At the DFT (LDA) level, a neutral V_Ti center (site 1 of 3) in C8 Si5 Ti3 (Pm, monoclinic) (32-atom cell) shows a computed widest gap near the Fermi level of 0.291 eV and a computed gap between filled and empty levels of 0.291 eV.

At the AM05 level, an As_Si center (site 2 of 3) in Ge1 Si6 (I41/amd, tetragonal) (1.67% As) shows a computed widest gap near the Fermi level of 0.385 eV and a computed gap between filled and empty levels of 0.000 eV.

At the DFT (r2SCAN) level, a Si_Ge center (5-fold site) in post-titanite CaGe2O5 (1 in 8) shows a computed widest gap near the Fermi level of 3.779 eV and a computed gap between filled and empty levels of 3.779 eV.

According to LC-ωPBE+SOC, Au1 C2 Rb1 (P4/mmm, tetragonal) has a computed widest gap near the Fermi level of 7.393 eV and a computed gap between filled and empty levels of 7.393 eV.

According to DFT-PBEsol, a neutral V_In center (next to 1 In and 3 Te) in Ga1 In1 S1 Te1 (Pm, monoclinic) (32-atom cell) (remark: doubtful: the moment doesn't fit the electron count, so bands are partly filled on this k-mesh) has a computed widest gap near the Fermi level of 0.259 eV and a computed gap between filled and empty levels of 0.000 eV.

At the hybrid DFT (HSE06) level, a neutral Se vacancy (site 5 of 8) in Cd4HgZn3Se8 (Cm) (32-atom cell) shows a computed widest gap near the Fermi level of 1.526 eV and a computed gap between filled and empty levels of 1.526 eV.

At the hybrid DFT (HSE06) level, a Li_Hg center (next to 4 S) in Cd3 Hg3 S5 Te1 (Cm, monoclinic) (1 in 9) shows a computed widest gap near the Fermi level of 1.269 eV and a computed gap between filled and empty levels of 0.000 eV.

According to hybrid DFT (HSE06), Cd1 Ge4 Mg7 O16 (C2221, orthorhombic) (middle pair) has a computed widest gap near the Fermi level of 4.486 eV, a computed gap between filled and empty levels of 4.486 eV and an interaction energy of the pair (negative for attraction) of -0.176 eV.

According to DFT (r2SCAN), a neutral S_i center in Hg1 S6 Zn5 (P3m1, trigonal) (48-atom cell) has a computed widest gap near the Fermi level of 1.794 eV and a computed gap between filled and empty levels of 1.794 eV.

According to OFR2, scheelite-type barium tungstate has a computed widest gap near the Fermi level of 4.814 eV and a computed gap between filled and empty levels of 4.814 eV.

At the hybrid DFT (HSE06) level, Sn substituting for Zr in monoclinic ZrO2 (P21/c) (1 in 8) shows a computed widest gap near the Fermi level of 5.112 eV and a computed gap between filled and empty levels of 5.112 eV. In the lab, undoped ZrO2 (P21/c) shows a band gap of 5.5 eV.

At the DFT (r2SCAN) level, Pb5Sn3SeTe7 (R3m) shows a computed widest gap near the Fermi level of 0.658 eV and a computed gap between filled and empty levels of 0.658 eV.